Calculated properties

PbTeS₃ in No. 19 (temperature: 300) was studied in r2SCAN meta-GGA, where its phonon thermal conductivity κ_ph in the direction where it is highest, from the Boltzmann equation with r2SCAN at 300 K equals 0.45 W/m·K, its minimum over directions of the lattice thermal conductivity κ_l at 300 K from r2SCAN Boltzmann transport equals 0.37 W/m·K, its ratio of maximum to minimum directional lattice thermal conductivity at 300 K from the Boltzmann transport equation with the r2SCAN functional equals 1.24, its κ_L (avg., isotopically pure, 300 K, r2SCAN-BTE) equals 0.41 W/m·K, its r2SCAN average phonon linewidth-to-frequency ratio at 300 K equals 7.7 % and its r2SCAN coherence fraction κ_C/(κ_P + κ_C) at 300 K equals 49 %.

Within r2SCAN+rVV10, β-Li₃PO₄ is found to have an E_f of -2.6 eV atom⁻¹. When it is measured, the formation enthalpy is -2096 kJ/mol (powder, 298.15 K, evaluated thermochemical data).

HfZrBr4Cl2 in C2/m was studied in r2SCAN+rVV10, where its density ρ equals 4.73 g/cm^3, its energy above the lowest-energy combination of other phases equals 31 meV/atom, its cohesive energy (E_coh) equals 4.37 eV atom⁻¹ and its N(E_F) equals 0.16 per eV per atom.

Within r2SCAN meta-GGA, PbInCl3 in R3c is found to have a theoretical minimum direct band gap of 3.30 eV.

BiAl(BO3)2 in R-3 was studied in r2SCAN meta-GGA, where its magnetization M equals 0.0 Bohr magnetons per atom.

AgPbO2 in R-3m was studied in r2SCAN meta-GGA, where its density ρ equals 9.75 g/cm^3, its energy above the lowest-energy combination of other phases equals 213 meV/atom, its cohesive energy (E_coh) equals 3.41 eV atom⁻¹ and its N(E_F) equals 0.46 per eV per atom.

Within DD-r2SCANH with spin-orbit coupling, NaTaXe₂Cl₆ in No. 225 is found to have a theoretical energy gap of 4.9 eV.

BaSr₂GaS₄Cl in No. 140 was studied in r2SCAN+rVV10, where its frequency of the highest optical mode at q = 0 neglecting LO–TO splitting equals 384 1/cm, its frequency of the most intense Raman mode in the 120–400 cm⁻¹ range equals 378 1/cm, its Raman scattering efficiency of the strongest peak in the 120–400 cm⁻¹ range equals 178.8 10⁻⁹ per cm and steradian, its total Raman dS/dΩ (non-LO modes, 120–400 cm⁻¹) equals 413.4 10⁻⁹ per cm and steradian and its fraction of the full spectrum's integrated Raman intensity due to the strongest line from 120 to 400 cm⁻¹ equals 39 %.

KNi₂S₃ in No. 164 was studied in r2SCAN meta-GGA, where its cell volume per atom equals 21 Å^3/atom.

CuAuSn2 in P-3m1 was studied in r2SCAN meta-GGA, where its electrical resistivity of a square nanowire 8 nm wide at 300 K (r2SCAN) equals 19.6 micro-ohm cm.

Within time-dependent r2SCAN, K₂LiCaAu in No. 129 is found to have an energy of the dominant peak in the electron energy-loss spectrum from time-dependent DFT of 3.8 eV.

palmierite-type Sr₃V₂O₈ was studied in r2SCAN meta-GGA, where its E_f equals -3.1 eV atom⁻¹.

CsBiF₄ in No. 14 was studied in HSE06 with spin-orbit coupling, where its ΔE_valley (VBM, HSE06) equals 0.000 meV.

AuAlS₂ in No. 166 was studied in r2SCAN meta-GGA, where its E_f equals -0.9 eV atom⁻¹.

Within a learned potential, harmonic, on a structure that the potential relaxed and DFT didn't, Nd4Ti4O9Se5 in P4/mmm is found to have a lowest zone-center optical phonon frequency (MLIP, imaginary shown as negative) of 29 1/cm, a ML-potential frequency of the top Gamma-point phonon excluding the LO shift of 878 1/cm, a lowest cell-doubling zone-boundary phonon frequency (MLIP, imaginary modes shown as negative) of 16 1/cm, a frequency of the most unstable phonon mode with a machine-learned interatomic potential (negative, or 0 if all modes are stable) of 0 1/cm, a phonon ω_max (MLIP) of 898 1/cm and an average vibrational frequency calculated with a machine-learned force field of 268 1/cm.

NbO₂(ClO₂) in No. 9 was studied in r2SCAN+rVV10, where its min. optical phonon freq. equals 54 1/cm, its top of the phonon spectrum at Γ with the LO–TO correction applied equals 928 1/cm, its total hyperbolic bandwidth equals 596 1/cm and its frequency of the softest polar mode equals 151 1/cm.

Within r2SCAN+rVV10, LiAtCl6 in R-3 is found to have an E_f of -0.9 eV atom⁻¹.

Within r2SCAN+rVV10, Sn2TeSe3 in C2/m is found to have an E_f of -0.4 eV atom⁻¹.

Within r2SCAN meta-GGA, PdSO₄ in No. 15 is found to have an E_f of -1.1 eV atom⁻¹.

Within HSE06 with spin-orbit coupling, La₂Bi₃Te₃I₉ in No. 157 is found to have an energy gap E_g from the HSE06 hybrid functional with spin–orbit interaction of 0.79 eV, a HSE06 spin splitting at the valence band maximum of 188 meV, an α_R (VBM, HSE06) of 1.70 eV Å, a single-axis spin fraction at the valence band edge in HSE06 of 50 %, an overall proportion of VBM spin polarization along one axis from HSE06 of 50 % and a CB-edge spin splitting Δ_c from HSE06 of 163 meV.

Within r2SCAN meta-GGA, calcite-type ScBO₃ in No. 167 is found to have an E_f of -3.3 eV atom⁻¹.

Within DFT (PBEsol), SrMo₂N₂ in No. 166 is found to have an Allen–Dynes logarithmic average frequency of 18.4 meV, a λ_L (clean limit) of 64 nm, a ξ_clean of 34 nm, a superconducting gap anisotropy on the Fermi surface of 29 % and a twice the first moment of the Eliashberg function α²F(ω) of 858 meV².

Within r2SCAN meta-GGA, Li₃ZrN₂ in No. 166 is found to have a magnetization M of 0.0 Bohr magnetons per atom.

Within r2SCAN meta-GGA, CsLiBaPbO₄ in No. 36 is found to have a magnetization M of 0.0 Bohr magnetons per atom.